RaCa2Cl6 [P-31m]; HSE06; calculated least direct gap: 6.89 eV
UMoB4 [Cmmm], no spin; r2SCAN; shear modulus: 203 GPa; Young's modulus: 483 GPa
Fe3Si [P63/mmc]; r2SCAN; density: 7.09 g/cm³; cohesive energy: 4.82 eV/atom; states at Fermi level: 0.56 per eV per atom; vs measured: Fe3Si (cubic, Fm-3m): density 7.23 g/cm³
RbCr2SbTe2 [P-6m2]; r²SCAN with spin-orbit coupling, self-consistent; self-consistent anisotropy constant K in r2SCAN: -1.03 MJ/m³; self-consistent anisotropy energy per magnetic atom in r2SCAN: -0.532 meV
FrIF [I4/mmm]; r²SCAN+rVV10, harmonic; lowest optical phonon at Γ (negative if imaginary) by r2SCAN: 22 cm⁻¹; highest phonon at Γ without the LO shift by r2SCAN: 232 cm⁻¹; lowest phonon among the waves that double the cell (negative if imaginary) by r2SCAN: 10 cm⁻¹; most imaginary phonon (negative, or 0 if there is none) by r2SCAN: 0 cm⁻¹; top of the phonon spectrum by r2SCAN: 273 cm⁻¹; mean phonon frequency by r2SCAN: 95 cm⁻¹
LiBO2 [P21]; HSE06; calculated band gap: 7.15 eV; vs measured: LiBO2 (P21/c): optical gap 7.56 eV (vacuum-UV transmission cutoff)
CsGdS2 [R-3m]; r2SCAN; magnetic moment: 0.00 μB per atom
LiCd2AlS4 [I-42m]; HSE06; volume: 22.6 Å³ per atom
LuMnFeO4 [R3m]; r²SCAN+U; largest atomic moment: 4.03 μB; magnetisation: 0.00 T; lead of parallel spins over the best other order: -143 meV per magnetic atom
TlLuMg3S5 [Pmm2]; r²SCAN+rVV10; bulk modulus: 67 GPa
Ba2ScRuO6 [Fm-3m]; r²SCAN+rVV10; volume: 13.4 Å³ per atom
Ba2LuNbO6 [I4/m]; HSE06; formation energy: -3.21 eV per atom
EuSO4 [I-42m]; r²SCAN+U, with Eu²⁺ and U = 5 eV; band gap with the 4f electrons by r2SCAN+U: 3.75 eV
Cs6PI3 [R-3c]; r²SCAN+rVV10; calculated band gap: 0.36 eV
Li2ZnI4 [I-4]; r²SCANh; calculated least direct gap: 4.49 eV; density: 3.95 g/cm³; energy above competing phases: 6 meV/atom
PtCuAl [P63/mmc]; r2SCAN; density: 11.44 g/cm³; cohesive energy: 5.05 eV/atom; states at Fermi level: 0.305 per eV per atom
KMoF3 [I4/mcm]; a test of r²SCAN's magnetic order (no splitting calculated); mean altermagnetic splitting in HSE06: 0.000 eV
Gd2CF2 [P-3m1]; HSE06; formation energy: -2.45 eV per atom
Na2CuFe3O8 [P1]; r2SCAN; magnetic moment: 0.00 μB per atom
Ti4Nb3Sn [Im-3m]; PBE; density: 6.89 g/cm³; energy above competing phases: 76 meV/atom; cohesive energy: 5.73 eV/atom; states at Fermi level: 1.70 per eV per atom
CuBr2 [C2/m]; r2SCAN; bulk modulus: 13 GPa
Si2O3ClF [P3]; r²SCAN+rVV10; formation energy: -2.81 eV per atom
Sr3V2H2O5 [Immm]; r²SCAN fit to orders; magnon bandwidth by the fit to orders: 165 meV; Curie-Weiss temperature by the fit to orders: -513 K; magnon speed by the fit to orders: 73.7 km/s
WMnB2 [I41md]; r2SCAN; largest atomic moment: 2.42 μB; magnetisation: 0.00 T; size of the spin polarisation at Fermi level: 0.0 %; lead of parallel spins over the best other order: -4.5 meV per magnetic atom